compound	space group	case	method	calculated band gap [eV]	experiment
corundum-type In2O3 (10-11)	-	9.2 Å thin film	HSE06@PBE	2.20	bulk In2O3 (corundum (α), R-3c): optical gap 3.7 eV
sodium silver indium sulfide Na2AgIn3S6	C2/m	(010) slab, 11.3 Å thin film	r²SCAN	2.28	-
cubic AsB (110)	-	13.5 Å thin film	PBE0@PBE	1.71	AsB (cubic, F-43m): band gap 2.1 eV (single crystal, (110) face, approximate, interior of cleaved surface, p-type, possible tip-induced band bending, scanning tunnelling spectroscopy)
AlB2-type B2V (11-20)	P6/mmm	7.5 Å thin film	LDA	0.00	bulk B2V (P6/mmm): band gap 0 eV (a metal, no gap)
BiSbTe3	R3m	sheet, number of layers: 3	HSE06@PBE	0.56	-
lead chloride PbCl2	Fm-3m	(110) slab, 9.8 Å thin film	GGA-PBEsol	3.37	PbCl2 (Pnma): band gap 4.86 eV (probably a direct gap, at an unstated temperature, from optical spectra, on microcrystals embedded in NaCl)
strontium tin zirconium oxide Sr2SnZrO6	I4/m	-	r²SCAN	4.80	-
Cu3NbS2Se2	Cmm2	-	LDA	1.41	-
scheelite-type AgIO4 (001)	-	5.8 Å thin film	r²SCAN	1.03	bulk AgIO4 (I41/a): optical gap 1.69 eV (powder, direct, UV-vis diffuse reflectance)
Mg-Zn compound Mg2Zn	-	(001) film, approximately 10 Å in thickness, {0001}-oriented in the parent hexagonal frame, indium in place of the outermost magnesium	LDA	0.00	-
MgSnO2	P21/m	(010) surface, 7.0 Å film	HSE06+D3(BJ)	2.70	-
lithium gallium oxide LiGaO2	I41/amd	(001) slab, 10.7 Å thin film	LDA	1.51	bulk LiGaO2 (Pna21): band gap 5.6 eV (powder, optical band gap)